Simulation summary

PdNi$_3$, thin film exposing the (110) face, about 8 Å thick ({111} on the underlying cubic axes) by PBEsol => work function Φ 5.20 eV
K2NiF4-type Sr$_2$VO$_4$ by PBEsol => cell volume per atom 12.8 Å³ per atom [experiment: volume 13.22 Å³/atom (diffraction)]